First-principles data

We ran r²SCAN on CaRh2Sn (Fm-3m, No. 225) and found that its total magnetic moment per atom is 0.00 μB/atom.
When PrIrGe (Pnma) is calculated with r²SCAN, the ΔEf is -0.86 eV/atom.
When the (311) surface of ZrIrBe (Pmma) is calculated with r²SCAN, the E_ads(H) from r2SCAN is -1.117 eV.
When LaPdI (P-3m1, No. 164) is calculated with HSE, the theoretical direct gap Eg^dir is 0.96 eV, the theoretical band gap with SOC is 0.81 eV, the D_calc is 5.85 g cm⁻³ and the formation energy with respect to competing phases is 21 meV/atom.
When OsSbTe (P21/c) is calculated with HSE, the theoretical direct gap Eg^dir is 1.79 eV and the theoretical band gap with SOC is 1.40 eV.
In the lab, BaSnF4 (P4/nmm) shows a density of 5.15 g/cm³ (tetragonal, X-ray density). We ran HSE06+D3 on BaSnF4 (P4/nmm) and found that its theoretical direct gap Eg^dir is 4.50 eV, its theoretical band gap with SOC is 4.40 eV, its D_calc is 5.46 g cm⁻³ and its formation energy with respect to competing phases is -20 meV/atom.
When K3PdHg2 (Immm, No. 71) is calculated with r²SCAN, the D_calc is 4.69 g cm⁻³, the formation energy with respect to competing phases is 131 meV/atom, the cohesive energy Ec is 1.36 eV/atom and the Fermi-level density of states is 0.48 per eV per atom.
We ran r²SCAN+rVV10 on AgIn5Se8 (P-42m, No. 111) and found that its compression modulus is 34 GPa.
When the (20-21) surface of TmZr5 (P-62m) is calculated with r²SCAN, the workfunction is 3.36 eV.
When Zr4CuO2 (Cmcm, No. 63) is calculated with GGA-PBEsol, the total magnetic moment per atom is 0.00 μB/atom.
When AgIn2SbTe2 (I-4m2) is calculated with r²SCAN+rVV10 (remark: no self-trapped carrier was found), the STH binding energy is 0.00 eV.
When the (110) surface of Li2BaAu3 (Cmcm) is calculated with RPBE (remark: relaxed again to a volume 11% larger than its try's), the DFT-RPBE adsorption energy E_ads of O is -1.24 eV.
When the (001) surface of LaCoGeN (P4/nmm) is calculated with r²SCAN (remark: on the LaN side of (001), with the saddle 0.04 eV below the gas), the H2 dissociation barrier starting from the gas-phase molecule at the r2SCAN level is 0 eV.
When RbC4N5 (P21/c) is calculated with r²SCAN, the ΔEf is 0.14 eV/atom.
When GaSn15O32 (Fmmm) is calculated with B3LYP (remark: the magnetic order is undecided), the maximum on-site magnetic moment is 0.19 μ_B and the net magnetization is 0.02 T.
When Ta4NbGe3 (I4/mcm, No. 140) is calculated with r²SCAN, the volume per atom is 16.5 A^3/atom.
When Gd2MnAl4Si2 (I4/mmm, No. 139) is calculated with r²SCAN (remark: the magnetic order is undecided), the maximum on-site magnetic moment is 7.16 μ_B, the net magnetization is 0.87 T, the absolute value of the spin polarization at EF is 13 % and the E(lowest non-FM order) − E(FM) is -33 meV per magnetic atom.
When In3GaO6 (R-3, No. 148) is calculated with r²SCAN+rVV10, the ΔEf is -1.95 eV/atom.
We ran r²SCAN on Hf7N8 (P-1, No. 2) and found that its volume per atom is 12.1 A^3/atom.
When AgZn3GaS5 (P1, No. 1) is calculated with r²SCAN+rVV10, with faces that a learned potential relaxed and DFT didn't, the E_f (5 nm NP, from slabs relaxed by MLIP, not DFT) is -0.711 eV/atom.
As measured, TaSe2 (P63/mmc) has a work function of 5.5 eV (film, 4 layers, in-situ ultraviolet photoemission). When the 2Ha-TaSe2(0001) surface is calculated with vdW-DF3-opt2, the workfunction is 5.64 eV.
When a nickel interstitial (Ni_i) in Sc2Se2S (C2/m, No. 12) is calculated with r²SCAN, against HSE06's band edges, the EC − ED is 0.48 eV and the ionization energy of the deepest defect level, measured from the nearer band edge is 0.52 eV.
We ran r²SCAN, against HSE06's band edges on a nickel interstitial (Ni_i) in Ir3Si5 (P21/c, No. 14) and found that its EC − ED is 1.10 eV and its ionization energy of the deepest defect level, measured from the nearer band edge is 0.40 eV.
We ran r²SCAN on τ-boride Ti2Co21B6 and found that its compression modulus is 237 GPa.